compound  symmetry  system  theory  computed bandgap energy [eV]  lab value
ORb  Immm  (100) slab, 6.2 Å film  HSE06@PBE  2.26  -
AlBNAs  P-6m2  -  r²SCAN+D3(BJ)  0.79  -
ordered RbCl0.5I0.5  P4/mmm  (110) slab, 14.6 Å film  HSE06@PBE  4.36  -
CdInScSe4  P222  -  DFT (PBE)  1.08  -
molybdenum(IV) sulfide  -  sheet  HSE06 hybrid DFT  2.17  -
GaIn2Te3  Immm  (100) slab, 6.5 Å film  DFT-LDA  0.00  -
indium(II) selenide  -  sheet  r²SCAN+D4  2.19  -
zinc monoxide  -  -  PBE0@PBE  3.17  band gap = 3.3 eV (298 K)
AlGeKO4  P63  -  HSE06@PBE  5.47  -
Pb4S5Sn  Immm  -  DFT-LDA  0.00  Pb0.8Sn0.2S (alloy, Pnma): band gap = 1.22 eV (295 K, diffuse reflectance)
tetragonal thallium monosulfide  I4/mcm  -  HSE06@PBE  1.24  band gap = 0.9 eV
HfSSe  P3m1  sheet, 2 layers  PBE+D3(BJ)  0.64  -
NaI  R-3m  -  DFT (PBE)  3.76  NaI (Fm-3m): band gap = 5.96 eV (from Wannier series limit, n=1 and 2 lines, optical exciton series)
In2N5Sc2Y  Imm2  (010) slab, 6.9 Å film  DFT-LDA  0.84  -
NiAs-type chromium monoantimonide  P63/mmc  (10-10) slab, 3.4 Å film  r²SCAN+rVV10  0.00  bulk CrSb (P63/mmc): band gap = 0 eV (a metal, no gap)
Cd2SeTe2Zn  Imm2  (010) slab, 4.4 Å film  DFT (PBEsol)  1.53  -